Computed values

SbTe3 [Cmcm, orthorhombic]
functional: BEEF-vdW
average DOS within approximately ±0.2 eV of the Fermi level: 0.529 states/eV per atom

V3In [P63/mmc, hexagonal]
functional: r2SCAN+rVV10
remark: doubtful: the average over energy may be far from the value at the Fermi level itself, and can even change the other way
average DOS within approximately ±0.2 eV of the Fermi level: 1.264 states/eV per atom

Pt2In3 [P-3m1], -3% uniaxial strain along [0001]
functional: DFT-PBEsol
average DOS within approximately ±0.2 eV of the Fermi level: 0.239 states/eV per atom
uniaxial tensile stress (negative in compression): -4.969 GPa

YB6 [Pm-3m, cubic], +2% isotropic strain within the (110) plane
functional: LAK
average DOS within approximately ±0.2 eV of the Fermi level: 0.121 states/eV per atom
strain energy per atom: 7.503 meV/atom
average of the two in-plane principal stresses (tension taken as positive): 6.012 GPa

TaAu3 [Fm-3m, cubic]
functional: PBEsol+SOC
average DOS within approximately ±0.2 eV of the Fermi level: 0.382 states/eV per atom
mean Fermi speed: 5.884 10⁵ m/s

Pb2SnHgTe4 [Cmmm, orthorhombic]
functional: TM
average DOS within approximately ±0.2 eV of the Fermi level: 0.264 states/eV per atom

Ti6CrSb2 [Amm2], +1% uniaxial strain along [001]
functional: OFR2
average DOS within approximately ±0.2 eV of the Fermi level: 1.044 states/eV per atom

Ta2Co3Ir [R-3m]
functional: PBEsol+SOC
average DOS within approximately ±0.2 eV of the Fermi level: 1.341 states/eV per atom
maximum local spin moment: 0.687 Bohr magnetons
largest magnitude of the atomic orbital moment μL: 0.049 Bohr magnetons

Mn3Sn [Fm-3m, cubic], [001] axis strained uniaxially by -4.5%
functional: WC
remark: not the ground state; doubtful
average DOS within approximately ±0.2 eV of the Fermi level: 0.708 states/eV per atom
mean Fermi speed: 1.854 10⁵ m/s
spin polarization around the Fermi energy: 93.02 %
maximum local spin moment: 2.877 Bohr magnetons
measured: unstrained Mn3Sn (P63/mmc): ordered moment = 2.54 μB (single crystal, for Mn, single-crystal neutron diffraction at 300 K)

UFe3B2 [P6/mmm, hexagonal], +3% isotropic strain within the (0001) plane
functional: DFT-PBEsol
average DOS within approximately ±0.2 eV of the Fermi level: 0.868 states/eV per atom
strain energy per atom: 29.12 meV/atom
average of the two in-plane principal stresses (tension taken as positive): 14.15 GPa

Hf4N [Cmce, orthorhombic]
functional: DFT-PBEsol
average DOS within approximately ±0.2 eV of the Fermi level: 0.608 states/eV per atom

L12 LaPd3 [Pm-3m, cubic]
functional: rev-vdW-DF2
average DOS within approximately ±0.2 eV of the Fermi level: 0.249 states/eV per atom
mean Fermi speed: 7.445 10⁵ m/s
isotropic shear modulus μ (Hill approximation): 48.77 GPa
VRH Young's modulus: 128.4 GPa
elastic constant C11: 171.5 GPa
elastic constant C12: 88.92 GPa

AgAl [P213, cubic]
functional: HISS+SOC
average DOS within approximately ±0.2 eV of the Fermi level: 0.173 states/eV per atom

Sn2PbBi2 [I4/mmm, tetragonal]
functional: DFT-r2SCAN
average DOS within approximately ±0.2 eV of the Fermi level: 0.473 states/eV per atom

NbCoNiAl [F-43m, cubic], -1.5% (001) biaxial strain, out-of-plane dimension fixed
functional: revTPSS
average DOS within approximately ±0.2 eV of the Fermi level: 0.810 states/eV per atom
mean Fermi speed: 2.496 10⁵ m/s
spin polarization around the Fermi energy: -43.86 %
maximum local spin moment: 0.790 Bohr magnetons
strain energy per atom: 8.065 meV/atom
average of the two in-plane principal stresses (tension taken as positive): -6.563 GPa

SnCd3SeTe3 [Amm2], +4.5% shear strain between [100] and [010]
functional: DFT (LDA)
average DOS within approximately ±0.2 eV of the Fermi level: 0.147 states/eV per atom

ZrTaSnS6 [Cm, monoclinic], +1% (001) biaxial strain, out-of-plane dimension fixed
functional: r2SCAN+D3(BJ)
average DOS within approximately ±0.2 eV of the Fermi level: 0.264 states/eV per atom
strain energy per atom: 1.286 meV/atom
average of the two in-plane principal stresses (tension taken as positive): 0.990 GPa

VRuCoAl [P4mm, tetragonal], same cell size and shape as VRuCoGa
functional: AM05
average DOS within approximately ±0.2 eV of the Fermi level: 0.884 states/eV per atom
mean Fermi speed: 1.643 10⁵ m/s
spin polarization around the Fermi energy: 34.85 %
maximum local spin moment: 0.603 Bohr magnetons

Ba5In [P4/mmm], +2% uniaxial strain along [100]
functional: DFT (LDA)
average DOS within approximately ±0.2 eV of the Fermi level: 1.283 states/eV per atom

W3CrB4 [Imm2], +1.5% uniaxial strain along [100]
functional: LAK
average DOS within approximately ±0.2 eV of the Fermi level: 0.379 states/eV per atom

NbIrCoAl [P42/mmc, tetragonal]
functional: DFT-r2SCAN
average DOS within approximately ±0.2 eV of the Fermi level: 0.277 states/eV per atom
spin polarization around the Fermi energy: 63.75 %
maximum local spin moment: 1.657 Bohr magnetons

Na2AgAuSe2 [P-6m2, hexagonal]
functional: DFT-r2SCAN
average DOS within approximately ±0.2 eV of the Fermi level: 0.032 states/eV per atom
elastic constant C11: 83.12 GPa
elastic constant C12: 93.01 GPa
elastic constant C13: 15.72 GPa
elastic constant C33: 31.21 GPa
elastic constant C44: 8.78 GPa

AuAgCu2In2 [P3m1, trigonal]
functional: DFT (LDA)
average DOS within approximately ±0.2 eV of the Fermi level: 0.252 states/eV per atom

Nb2Rh [Fmmm, orthorhombic]
functional: rVV10
average DOS within approximately ±0.2 eV of the Fermi level: 1.024 states/eV per atom
mean Fermi speed: 4.217 10⁵ m/s

La3In4Ge2 [C2/m]
functional: DFT-r2SCAN
average DOS within approximately ±0.2 eV of the Fermi level: 0.357 states/eV per atom

TiSb [P213, cubic]
functional: DFT-HSE06
average DOS within approximately ±0.2 eV of the Fermi level: 0.373 states/eV per atom
isotropic shear modulus μ (Hill approximation): 59.66 GPa
VRH Young's modulus: 153.3 GPa
elastic constant C11: 218.7 GPa
elastic constant C12: 68.49 GPa
elastic constant C44: 51.12 GPa

HfVSe2Te2 [P-3m1, trigonal]
functional: PBEsol+SOC
remark: doubtful
average DOS within approximately ±0.2 eV of the Fermi level: 0.604 states/eV per atom

HfVSeTe3 [Pm]
functional: optB86b-vdW
average DOS within approximately ±0.2 eV of the Fermi level: 0.502 states/eV per atom
spin polarization around the Fermi energy: 62.76 %
maximum local spin moment: 1.425 Bohr magnetons

SiSb3 [R-3m]
functional: DFT-HSE06
average DOS within approximately ±0.2 eV of the Fermi level: 0.263 states/eV per atom

TaGe2 [P6222]
functional: OFR2
average DOS within approximately ±0.2 eV of the Fermi level: 0.354 states/eV per atom

Zr2FeSi2 [C2/m, monoclinic], ε = -1.5% along [001], all other strain components zero
functional: MS0
average DOS within approximately ±0.2 eV of the Fermi level: 0.435 states/eV per atom

VRuCoIn [P4mm, tetragonal]
functional: DFT-PBEsol
average DOS within approximately ±0.2 eV of the Fermi level: 0.865 states/eV per atom
mean Fermi speed: 1.523 10⁵ m/s
spin polarization around the Fermi energy: 31.92 %
isotropic shear modulus μ (Hill approximation): 76.28 GPa
VRH Young's modulus: 202.2 GPa
elastic constant C11: 302.6 GPa